r²SCAN gives tetragonal Nb2MoRu4Ag (P4/mmm, tetragonal) (-3% (001) biaxial strain, out-of-plane dimension fixed) a density of states within about 0.2 eV of the Fermi level of 0.712 states/eV per atom, an energy relative to the unstrained cell of 50.15 meV/atom and a mean in-plane stress, positive in tension of -18.14 GPa.
r2SCAN+rVV10 gives rhombohedral Hf2MoS6 (R-3, rhombohedral) (2 GPa) a net moment of 0.22 μB per atom.
PBEsol+D3(BJ) gives cubic Ba4P2S (Fd-3m, cubic) a volume of 39.2 Å³ per atom.
r2SCAN+rVV10 gives CClN (I4mm) a volume of 22.8 Å³ per atom. As measured, CClN (Pmmn) has a volume of 21.63 Å³/atom (diffraction).
HSE06 gives rhombohedral Ag4Co3IrTe8 (R-3m, rhombohedral) (ε_biax = -2% in the (0001) plane) a volume of 25.0 Å³ per atom.
LDA gives cubic CrFe4Rh (F-43m, cubic) (ε_biax = +1.5% in the (001) plane) (remark: doubtful) an energy relative to the unstrained cell of 6.591 meV/atom and a mean in-plane stress, positive in tension of 6.209 GPa.
Stillinger-Weber (force field) predicts that Cd5Zn2Se3Te4 (R3m) has an elastic constant C44 of 21.98 GPa, a Poisson's ratio (Hill average) of 0.292, a longitudinal speed of sound in a polycrystal of 3.765 km/s, a transverse speed of sound in a polycrystal of 2.040 km/s and an elastic Debye temperature of 219.1 K.
LDA predicts that cubic NaBaCdSb (F-43m, cubic) (remark: doubtful) has a hole mass (harmonic mean over directions) of 0.740 m_e.